Compound  Space group  System  experimental value  Method  Remark  Result
Zr$_3$Os$_3$BeSi$_2$  #189  (10$\bar{1}$0) facet  -  r2SCAN  -  E$_{vac}$ − E$_F$ 4.10 eV
CuMg$_4$V$_2$O$_{10}$  #1  -  -  HSE06  -  volume per atom 10.9 Å³ per atom
Be$_2$C  #194  -  Be2C (Fm-3m): volume 6.77 Å³/atom (diffraction)  r2SCANh  -  volume per atom 7.0 Å³ per atom
Sr$_2$RuO$_5$  #62  -  -  r2SCAN  -  calculated density 5.17 g/cm³; energy relative to the most stable decomposition products 39 meV/atom; crystal binding energy relative to isolated atoms 5.15 eV atom⁻¹
SnGe5Si  P-1  -  -  r2SCAN  -  volume per atom 23.9 Å³ per atom
KVO$_3$  #57  -  -  r2SCAN  -  rigidity modulus 11 GPa; modulus of elasticity 31 GPa
CuSiO$_3$  #51  -  CuSiO3 (dehydrated dioptase, R-3): band gap 3.52 eV (powder, 300 K, UV-VIS reflectance)  HSE06  -  calculated band gap 3.80 eV
Ca11La3Sm2O14  P4mm  compare: mixture  -  LDA  4f moments left out  largest magnetic moment on any atom from DFT-LDA 0.00 μ_B